| Compound | Space group | Case | Theory | Result | lab value |
|---|---|---|---|---|---|
| GaAlO<sub>3</sub> | No. 148 | - | HSE06@PBE | computed minimum direct energy gap 5.956 eV | GaAlO3 (alloy, R-3c): band gap 6.45 eV (film, XPS energy-loss onset) |
| rock-salt AgCl | Fm-3m | (001) surface, 13.6 Å film | PBE | ionization potential 5.44 eV | AgCl (Fm-3m): ionisation energy 6 eV (photoemission threshold) |
| ZnFe<sub>2</sub>O<sub>4</sub> (zinc ferrite) | No. 141 | Ni substituting for Fe (Ni<sub>Fe</sub>), 1 of 8 replaced | PBE | a-axis length 5.928 Å; c-axis length 8.552 Å; mean distance between the dopant and its 6 nearest neighbours 2.046 Å; change in cell volume per atom -2.100 % | - |
| RuCoAl(001) slab | No. 63 | d<sub>slab</sub> = 8.5 Å | PBEsol | magnetic moment 0.70 Bohr magnetons per atom | - |